Crystal	Space group	Case	Method	Formation energy [eV/atom]	measured
Ga1 Sb2 Ti5	I4/mcm	-	r2SCAN	-0.62	-
Co1 Ni2 Sc4	R-3m	-	r2SCAN	-0.32	-
Sc3Ir4Ga	Pmmm	-	r2SCAN	-0.97	-
orthorhombic perovskite calcium ruthenium trioxide	-	-	r2SCAN	-2.08	-
antimonselite (antimony selenide)	-	-	r²SCAN+rVV10	-0.29	formation enthalpy -128 kJ/mol, or -0.265 eV per atom (at 298.15 K, by direct synthesis calorimetry)
Al1 O6 Sc3	R-3	-	r2SCAN	-3.72	-
TiV5C6	C2/m	-	r2SCAN	-0.61	-
La2 Pt1 Zn1	P21/m	-	revTPSS	-0.63	-
MoRu2	C2/m	-	r2SCAN	0.01	-
La3Ni2Cu3	Cmcm	-	r2SCAN	-0.22	-
Ba2 In7	P-3m1	-	r2SCAN	-0.49	-
N1 Ti1 Zn1 Zr1	Cmcm	-	r2SCAN	-1.21	-
wurtzite-stannite Cu2MnSiSe4	-	-	r2SCAN	-0.51	-
CaV3O5	P21/m	-	r²SCAN+U	-2.64	-
Cl3 Rb1 Zn1	Cmc21	-	r²SCAN+rVV10	-1.81	-
ordered CdSe0.75S0.25	Pmn21	-	r²SCAN+rVV10	-0.74	-
Ag1 Al1 Cd1 Te3	Cc	-	r²SCAN+rVV10	-0.42	-
Al5 Mn1	P-62m	-	r2SCAN	-0.09	-
Ge1 Si1 Ti1	C2/c	-	r2SCAN	-0.43	-
Co6 Ge1 La12	Im-3	-	r2SCAN	-0.08	-
Sr2EuTaO6	R-3	-	r2SCAN	-3.25	-
YIn2Sn	P4/mmm	-	r²SCAN+rVV10	-0.53	-
Sr2Cu(HSeO3)2(SeO3)2	P-1	-	r²SCAN+rVV10	-1.49	-
Li2 O6 Te1 Zr1	R3	-	HSE06	-2.17	-
Hf1 Sb1 Te1	Immm	-	r²SCAN+rVV10	-0.76	-
Ba1 Bi1 Cs1	Pnma	-	r²SCAN+rVV10	-0.93	-
CaLaPt	P4/mmm	-	r2SCAN	-0.88	-
Ta2CoB2	P4/mbm	no spin	r2SCAN	-0.63	-
MnWO4 (manganese tungstate)	P2/c	-	HSE06	-2.16	formation enthalpy -312.5 kcal/mol (298 K, combustion calorimetry)
Cr5Al2C3	R-3m	-	r2SCAN	-0.09	-
Bi2 Mg4 O9	P-3c1	-	r2SCAN	-2.04	-
TiCoSi	Pnma	-	r2SCAN	-0.76	-